According to PBE, La2MoFeSn2 (P-4m2) has a theoretical density of 7.208 g cm⁻³, an average distance from each atom to its closest neighbor of 2.903 angstrom, a cell length a of 4.575 angstrom, a c-axis lattice parameter of 7.343 angstrom and an avg. NN distance at the Sn site (4 neighbors) of 2.751 angstrom. According to PBEsol, HfZr2GeO8 (Amm2) has a theoretical density of 7.182 g cm⁻³, an average distance from each atom to its closest neighbor of 1.961 angstrom, a cell length a of 3.561 angstrom, a unit-cell parameter b of 6.903 angstrom, a c-axis lattice parameter of 10.56 angstrom and an avg. NN distance at the Ge site (4 neighbors) of 1.903 angstrom. At the PBEsol level, Co₄GdMg (F4̄3m, cubic) (remark: not the ground state) shows a theoretical density of 8.368 g cm⁻³, an average distance from each atom to its closest neighbor of 2.579 angstrom, a cell length a of 6.919 angstrom and an avg. NN distance at the Co site (6 neighbors) of 2.446 angstrom. According to PBEsol, SiWSe₅ (I4mm, tetragonal) has a theoretical density of 3.478 g cm⁻³, an average distance from each atom to its closest neighbor of 2.414 angstrom, a cell length a of 6.270 angstrom, a c-axis lattice parameter of 14.74 angstrom and an avg. NN distance at the Se site (2 neighbors) of 2.538 angstrom. At the PBE level, zinc-blende BP (F4̄3m, cubic) ((001) biaxial strain, ε = +2.4%) shows a theoretical density of 2.846 g cm⁻³, an average distance from each atom to its closest neighbor of 1.994 angstrom, a shortest P–neighbor distance in the first coordination shell of 1.994 angstrom, a maximum first-shell P–neighbour separation r_max of 1.994 angstrom and a strain component in the direction normal to (001) of -1.030 %. Experimentally, unstrained BP (cubic, F-43m) has a density of 2.97 g/cm³ (theoretical density). At the PBEsol level, NbO₂ (I4₁/a, tetragonal) shows a theoretical density of 6.011 g cm⁻³, an average distance from each atom to its closest neighbor of 1.949 angstrom, a cell length a of 9.602 angstrom, a c-axis lattice parameter of 5.988 angstrom and a minimum pair distance r_min around Nb sites of 1.927 angstrom. When NbO2 (tetragonal, I41/a) is measured, the density is 5.9 g/cm³ (theoretical density). At the rev-vdW-DF2 level, TaWSe₂Te₂ (P6̄m2, hexagonal) shows a theoretical density of 9.101 g cm⁻³, an average distance from each atom to its closest neighbor of 2.673 angstrom, a cell length a of 3.487 angstrom, a c-axis lattice parameter of 13.48 angstrom and an avg. NN distance at the Ta site (6 neighbors) of 2.615 angstrom. At the PBEsol level, Zn₂CaPSb (Pmmm, orthorhombic) shows a theoretical density of 4.850 g cm⁻³, an average distance from each atom to its closest neighbor of 2.581 angstrom, a cell length a of 3.752 angstrom, a unit-cell parameter b of 5.362 angstrom, a c-axis lattice parameter of 5.506 angstrom and an avg. NN distance at the Sb site (2 neighbors) of 3.009 angstrom. At the PBEsol level, ZrSe2 (P21/c) shows a theoretical density of 6.089 g cm⁻³, an average distance from each atom to its closest neighbor of 2.649 angstrom, a cell length a of 6.285 angstrom, a unit-cell parameter b of 6.670 angstrom, a c-axis lattice parameter of 6.552 angstrom and a cell angle beta (conventional cell) of 98.24 °. In the lab, ZrSe2 (hexagonal, P-3m1) shows a density of 5.48 g/cm³. According to PBE, ZnSnO₂ (P3m1, trigonal) has a theoretical density of 5.451 g cm⁻³, an average distance from each atom to its closest neighbor of 2.088 angstrom, a cell length a of 3.354 angstrom, a c-axis lattice parameter of 6.757 angstrom and an avg. NN distance at the Sn site (4 neighbors) of 2.456 angstrom. At the r2SCAN level, SnSi₇ (Amm2, orthorhombic) shows a theoretical density of 3.011 g cm⁻³, an average distance from each atom to its closest neighbor of 2.381 angstrom, a cell length a of 3.939 angstrom, a unit-cell parameter b of 7.896 angstrom, a c-axis lattice parameter of 11.18 angstrom and an avg. NN distance at the Sn site (4 neighbors) of 2.521 angstrom. At the PBEsol level, AlZrC₂ (P4/mmm, tetragonal) shows a theoretical density of 5.135 g cm⁻³, an average distance from each atom to its closest neighbor of 2.214 angstrom, a cell length a of 3.223 angstrom, a c-axis lattice parameter of 4.428 angstrom and an avg. NN distance at the Zr site (6 neighbors) of 2.257 angstrom. At the PBE level, CdCaF₄ (P4/mmm, tetragonal) shows a theoretical density of 4.546 g cm⁻³, an average distance from each atom to its closest neighbor of 2.383 angstrom, a cell length a of 3.893 angstrom, a c-axis lattice parameter of 5.505 angstrom and an avg. NN distance at the Cd site (8 neighbors) of 2.386 angstrom. At the PBEsol level, alpha-Zr (P6₃/mmc, hexagonal) shows a theoretical density of 6.739 g cm⁻³, an average distance from each atom to its closest neighbor of 3.151 angstrom, a cell length a of 3.185 angstrom, a c-axis lattice parameter of 5.119 angstrom and an avg. NN distance at the Zr site (12 neighbors) of 3.168 angstrom. In experiments on Zr (P63/mmc), the density is 6.45 g/cm³ (α, hexagonal, 293 K) and a = 3.232, c = 5.148 Å (α). According to PBEsol, HfTa₂Si₆ (C222, orthorhombic) has a theoretical density of 8.866 g cm⁻³, an average distance from each atom to its closest neighbor of 2.586 angstrom, a cell length a of 4.823 angstrom, a unit-cell parameter b of 8.300 angstrom, a c-axis lattice parameter of 6.633 angstrom and an avg. NN distance at the Hf site (10 neighbors) of 2.724 angstrom. At the PBEsol level, AlInLi₂S₄ (I4̄, tetragonal) shows a theoretical density of 2.815 g cm⁻³, an average distance from each atom to its closest neighbor of 2.326 angstrom, a cell length a of 5.611 angstrom, a c-axis lattice parameter of 10.64 angstrom and an avg. NN distance at the S site (4 neighbors) of 2.391 angstrom. At the PBE level, Mo₂VGeSi₅ (I4mm, tetragonal) shows a theoretical density of 6.159 g cm⁻³, an average distance from each atom to its closest neighbor of 2.600 angstrom, a cell length a of 3.211 angstrom, a c-axis lattice parameter of 23.84 angstrom and an avg. NN distance at the Mo site (10 neighbors) of 2.632 angstrom. At the r2SCAN level, KCaI3 (P4/mbm) shows a theoretical density of 3.477 g cm⁻³, an average distance from each atom to its closest neighbor of 3.230 angstrom, a cell length a of 8.417 angstrom, a c-axis lattice parameter of 6.201 angstrom and an avg. NN distance at the Ca site (6 neighbors) of 3.107 angstrom. As measured, KCaI3 (Cmcm) has a density of 3.81 g/cm³. According to PBE, hcp Pb (P6₃/mmc, hexagonal) has a theoretical density of 10.91 g cm⁻³, an average distance from each atom to its closest neighbor of 3.533 angstrom, a cell length a of 3.533 angstrom, a c-axis lattice parameter of 5.834 angstrom and an avg. NN distance at the Pb site (12 neighbors) of 3.546 angstrom. In experiments on it, a = 3.48, c = 5.59 Å (diffraction). In experiments on Pb (cubic close-packed, Fm-3m), the density is 11.3 g/cm³. According to PBE, NiO (P63/mmc) has a theoretical density of 6.677 g cm⁻³, an average distance from each atom to its closest neighbor of 2.104 angstrom, a cell length a of 2.913 angstrom, a c-axis lattice parameter of 5.054 angstrom and an avg. NN distance at the Ni site (6 neighbors) of 2.104 angstrom. Experimentally, NiO (NaCl type, Fm-3m) has a density of 6793 kg/m³. According to PBEsol, Ti₂SeS (P6̄m2, hexagonal) has a theoretical density of 5.583 g cm⁻³, an average distance from each atom to its closest neighbor of 2.484 angstrom, a cell length a of 3.279 angstrom, a c-axis lattice parameter of 6.605 angstrom and an avg. NN distance at the Ti site (6 neighbors) of 2.513 angstrom. At the PBEsol level, NbVAg₂O₆ (Fm3̄m, cubic) shows a theoretical density of 6.666 g cm⁻³, an average distance from each atom to its closest neighbor of 2.049 angstrom, a cell length a of 7.685 angstrom and an avg. NN distance at the Ag site (12 neighbors) of 2.718 angstrom. According to PBEsol, CrPO₅ (P4/n, tetragonal) has a theoretical density of 3.209 g cm⁻³, an average distance from each atom to its closest neighbor of 1.543 angstrom, a cell length a of 5.844 angstrom, a c-axis lattice parameter of 4.938 angstrom and a Cr-site bond distance averaged over the first neighbor shell of 1.551 angstrom. According to PBE, spinel Cr₂CuS₄ has a theoretical density of 4.117 g cm⁻³, an average distance from each atom to its closest neighbor of 2.302 angstrom, a cell length a of 9.846 angstrom and an avg. NN distance at the Cr site (6 neighbors) of 2.385 angstrom. When it is measured, a = 9.822 Å (spinel, X-ray diffraction). According to PBEsol, In₄As₃Sb (Pmm2, orthorhombic) has a theoretical density of 5.616 g cm⁻³, an average distance from each atom to its closest neighbor of 2.660 angstrom, a cell length a of 4.383 angstrom, a unit-cell parameter b of 8.789 angstrom, a c-axis lattice parameter of 6.185 angstrom and an avg. NN distance at the In site (4 neighbors) of 2.686 angstrom. According to PBE, BAlN₂ (P6̄m2, hexagonal) has a theoretical density of 2.672 g cm⁻³, an average distance from each atom to its closest neighbor of 1.674 angstrom, a cell length a of 2.899 angstrom, a c-axis lattice parameter of 5.617 angstrom and an avg. NN distance at the B site (5 neighbors) of 2.128 angstrom. According to PBE, ScCsPBr (R3m, rhombohedral) has a theoretical density of 3.955 g cm⁻³, an average distance from each atom to its closest neighbor of 2.925 angstrom, a cell length a of 4.076 angstrom, a c-axis lattice parameter of 25.28 angstrom and an avg. NN distance at the Cs site (6 neighbors) of 3.587 angstrom. According to PBEsol, Ga₂AlYN₄ (R3m, rhombohedral) has a theoretical density of 6.244 g cm⁻³, an average distance from each atom to its closest neighbor of 2.146 angstrom, a cell length a of 3.095 angstrom, a c-axis lattice parameter of 29.94 angstrom and an avg. NN distance at the Al site (6 neighbors) of 2.109 angstrom. At the LDA level, Zr₂PbBaO₆ (Cmmm, orthorhombic) shows a theoretical density of 7.391 g cm⁻³, an average distance from each atom to its closest neighbor of 2.199 angstrom, a cell length a of 8.138 angstrom, a unit-cell parameter b of 8.258 angstrom, a c-axis lattice parameter of 4.165 angstrom and a minimum pair distance r_min around Pb sites of 2.693 angstrom. At the r2SCAN level, AlSb ((001) biaxial strain, ε = +1%) shows a theoretical density of 4.136 g cm⁻³, an average distance from each atom to its closest neighbor of 2.687 angstrom, a shortest Sb–neighbor distance in the first coordination shell of 2.687 angstrom, a maximum first-shell Sb–neighbour separation r_max of 2.687 angstrom and a strain component in the direction normal to (001) of -0.953 %. Measurements on unstrained AlSb (cubic, F-43m) find a density of 4.26 g/cm³ (298 K). At the PBEsol level, tetragonal GeO₂ (remark: doubtful) shows a theoretical density of 6.136 g cm⁻³. Measurements on it find a density of 6.277 g/cm³ (rutile). At the PBE level, YSc2Al2N5 (R3m) shows a theoretical density of 4.609 g cm⁻³, an average distance from each atom to its closest neighbor of 2.189 angstrom, a cell length a of 3.147 angstrom, a c-axis lattice parameter of 38.16 angstrom and an avg. NN distance at the Al site (6 neighbors) of 2.140 angstrom.